Calculated properties

[rSCAN] W4GeSi7 (Amm2), neutral H interstitial, 36-atom cell: density of states N(E) averaged over approximately E_F ± 0.4 eV = 0.131 states/eV per atom
[HSE03] KTlAg6Se4 (Cm, #8): calculated bandgap energy = 0.98 eV
[PBE] In2PSb (R-3m), (11-20) surface, 8.0 Å film: mean nearest-neighbour distance = 2.754 Å, slab thickness between the outermost nuclei = 6.311 Å, shortest interatomic distance = 2.571 Å
[PBE] Li2HOI (Pnma): V/N = 19.6 Å³ per atom [experiment: volume 19.12 Å³/atom (diffraction)]